First-principles data

As measured, MoS2 (R3m) has a volume of 17.68 Å³/atom (diffraction). MACE-MPA-0+D3(BJ) (machine-learned potential) predicts that 3R-MoS2 has a mean atomic volume of 18 Å3/atom.
DFT (r2SCAN) gives TiMoSi2 (P-6m2) a mean atomic volume of 15 Å3/atom.
EAM (force field) predicts that trigonal AuAg (P3m1, #156) (2 + 2 superlattice) has a mean atomic volume of 17 Å3/atom.
MACE-MPA-0 (machine-learned potential) gives trigonal ordered Mg0.25Cd0.25Zn0.5S (P3m1, #156) (1 + 1 superlattice) a mean atomic volume of 22 Å3/atom.
DFT (PBE) gives orthorhombic ordered Al0.5Ga0.5P0.75As0.25 (Amm2, #38) (1 + 1 superlattice) a mean atomic volume of 22 Å3/atom.
Experiment gives NbCuO3 (C2/m) a volume of 13.54 Å³/atom (diffraction). MACE-MPA-0 (machine-learned potential) predicts that rhombohedral NbCuO3 (R-3c, #167) has a mean atomic volume of 12 Å3/atom.
PBE+D3(BJ) gives trigonal ordered SnS0.5Se0.5Te (P3m1, #156) a mean atomic volume of 27 Å3/atom.
Measurements on Ag (Fm-3m) find a volume of 16.87 Å³/atom (diffraction). PET-OMat-S (machine-learned potential) gives Ag (Fm-3m) a mean atomic volume of 18 Å3/atom.
PBE+D3(BJ) predicts that orthorhombic Sb2SSeI2 (Pmn21, #31) has a mean atomic volume of 30 Å3/atom.
PET-MAD-S 1.6 (machine-learned potential) predicts that tetragonal ordered In0.25Ga0.25Al0.5N (I-4, #82) (1 + 1 superlattice) has a mean atomic volume of 12 Å3/atom.
MACE-MPA-0 (machine-learned potential) gives trigonal MoTiNb2N4 (P-3m1, #164) (1 + 1 superlattice) a mean atomic volume of 10 Å3/atom.
DFT (PBE) predicts that trigonal ordered NiSe0.5S0.5 (P-3m1, #164) (4 + 4 superlattice) has a mean atomic volume of 14 Å3/atom.